{"compound": "RbCdAsBr3Cl3", "space_group": "P1", "system": "on the lattice of RbCdSbBr3Cl3", "method": "PBEsol", "remark": "without LO-TO splitting", "highest Γ-point phonon frequency [cm-1]": 226}
{"compound": "ordered GaP0.5As0.25Sb0.25", "space_group": "P3m1", "system": "+2% uniaxial strain along [1-100]", "method": "SG4", "remark": "without LO-TO splitting", "highest Γ-point phonon frequency [cm-1]": 359}
{"compound": "BaCu2Si2N", "space_group": "I4/mmm", "method": "r2SCAN+rVV10", "E_form [eV per atom]": -0.58}
{"compound": "delafossite InCuO2", "method": "evGW@r2SCAN", "theoretical energy band gap [eV]": 2.07}
{"compound": "ZnCdSSe", "space_group": "Cm", "system": "-0.5% biaxial strain in the (001) plane", "method": "PET-MAD-S 1.6 (machine-learned potential)", "atomic volume [Å^3/atom]": 23.9}
{"compound": "Li3Ag2HgAt6", "space_group": "P31m", "method": "PET-MAD-S 1.6 (machine-learned potential)", "elastic stiffness constant C44 [GPa]": 2.24, "Poisson's ratio (Voigt–Reuss–Hill average)": 0.457, "vL (polycrystal) [km/s]": 1.833, "polycrystalline shear wave velocity [km/s]": 0.517, "Debye temperature derived from elastic moduli [K]": 51.75}
{"compound": "ordered Sr0.5Ca0.5IrSi", "space_group": "P4mm", "method": "PET-OMat-S (machine-learned potential)", "frequency of the lowest Γ-point optical mode (negative values denote imaginary frequencies) [cm-1]": 105.2}
{"compound": "MgSc2HfO6", "space_group": "R-3", "method": "LDA", "frequency of the lowest Γ-point optical mode (negative values denote imaginary frequencies) [cm-1]": 136.4}
{"compound": "Cs2NaTaTe3Se", "space_group": "Cm", "method": "HSE06", "theoretical energy band gap [eV]": 2.14}
{"compound": "barium zirconium sulfide (BaZrS3)", "space_group": "R-3c", "experiment": "BaZrS3 (Pnma): band gap 1.92 eV (single crystal, 295 K, band-to-band photoluminescence)", "method": "r2SCAN+D3(BJ)-ATM", "theoretical energy band gap [eV]": 1.27}
{"compound": "chalcopyrite zinc germanium nitride", "system": "+0.5% biaxial strain in the (001) plane", "experiment": "unstrained ZnGeN2 (Pna21): band gap 3.4 eV (direct)", "method": "GLLB-SC", "theoretical energy band gap [eV]": 2.70}
{"compound": "Cd3HgO4", "space_group": "Pm-3m", "method": "PBEsol", "remark": "without LO-TO splitting", "highest Γ-point phonon frequency [cm-1]": 362}
{"compound": "Sc5YN6", "space_group": "P2/m", "method": "PBEsol", "remark": "without LO-TO splitting", "highest Γ-point phonon frequency [cm-1]": 647}
{"compound": "LaCu2In3", "space_group": "P6/mmm", "method": "LDA", "E_form [eV per atom]": -0.29}
{"compound": "HfRu2P2", "space_group": "I4/mmm", "method": "r2SCAN-L", "E_form [eV per atom]": -0.71}
{"compound": "ordered Zn0.75Hg0.25Se0.5S0.25Te0.25", "space_group": "Pm", "method": "HSE06", "atomic volume [Å^3/atom]": 25.2}
{"compound": "ordered Zn0.5Cd0.5Te", "space_group": "Cm", "method": "PBEsol+D3(BJ)", "E_form [eV per atom]": -0.29}
{"compound": "Ba2GaSbO6", "space_group": "Fm-3m", "method": "WC", "E_form [eV per atom]": -2.29}
{"compound": "Cs2CdTe2", "space_group": "Ibam", "method": "PET-MAD-S 1.6 (machine-learned potential)", "G_VRH [GPa]": 6.02, "E_Hill [GPa]": 15.93, "Poisson's ratio (Voigt–Reuss–Hill average)": 0.322, "vL (polycrystal) [km/s]": 2.238, "polycrystalline shear wave velocity [km/s]": 1.147, "Debye temperature derived from elastic moduli [K]": 106.8}
{"compound": "ordered CdS0.4Te0.6", "space_group": "I-4m2", "method": "PBEsol", "electron effective mass m* [m0]": 0.06}
{"compound": "TaGe", "space_group": "P3m1", "method": "HSE06", "atomic volume [Å^3/atom]": 17.6}
{"compound": "D019 Fe3Ga", "space_group": "P63/mmc", "method": "HISS", "remark": "doubtful", "frequency of the lowest Γ-point optical mode (negative values denote imaginary frequencies) [cm-1]": -506.8}
{"compound": "vanadium diphosphide (VP2)", "space_group": "C2/m", "system": "+0.8% uniaxial strain along [001]", "method": "PBEsol", "near-Fermi-level density of states (DOS, window half-width ≈ 0.2 eV) [states/eV per atom]": 0.186, "energy relative to the unstrained structure [meV per atom]": 0.890, "applied uniaxial stress (σ > 0 for tension) [GPa]": 2.579}
{"compound": "Sr2Y", "space_group": "R-3m", "method": "HISS", "near-Fermi-level density of states (DOS, window half-width ≈ 0.2 eV) [states/eV per atom]": 1.668, "Fermi-surface average of vF [10⁵ m/s]": 2.330}
{"compound": "Ti6Si2C", "space_group": "P-62m", "method": "MACE-MPA-0 (machine-learned potential)", "elastic stiffness constant C44 [GPa]": 108.5, "Poisson's ratio (Voigt–Reuss–Hill average)": 0.280, "vL (polycrystal) [km/s]": 7.170, "polycrystalline shear wave velocity [km/s]": 3.966, "Debye temperature derived from elastic moduli [K]": 545.0}
{"compound": "Ga2Al4N5P", "space_group": "P3m1", "method": "mBEEF", "E_form [eV per atom]": -1.00}
{"compound": "TiZnNi6", "space_group": "Cmmm", "method": "r2SCAN", "frequency of the lowest Γ-point optical mode (negative values denote imaginary frequencies) [cm-1]": 102.2}
{"compound": "InLaCuGa2", "space_group": "I-4m2", "method": "SOGGA11", "atomic volume [Å^3/atom]": 21.7}
{"compound": "CrB-type tantalum monoboride", "system": "+1.6% biaxial strain in the (001) plane", "method": "r2SCAN", "near-Fermi-level density of states (DOS, window half-width ≈ 0.2 eV) [states/eV per atom]": 0.215, "Fermi-surface average of vF [10⁵ m/s]": 6.532, "energy relative to the unstrained structure [meV per atom]": 10.60, "mean in-plane stress σ∥ (positive = tensile) [GPa]": 9.171}
{"compound": "KIrS2", "space_group": "R3m", "system": "-1.5% uniaxial strain along [0001]", "method": "HSE06", "avg. transverse strain εT [%]": 0.255}
{"compound": "Ru2IrNi2Al5", "space_group": "P4mm", "system": "+3% uniaxial strain along [100]", "method": "r2SCAN-L", "near-Fermi-level density of states (DOS, window half-width ≈ 0.2 eV) [states/eV per atom]": 0.421}
{"compound": "Cd2ZnSe2Te", "space_group": "I-4m2", "method": "PET-OMAD-S+D3(BJ) (machine-learned potential)", "atomic volume [Å^3/atom]": 27.0}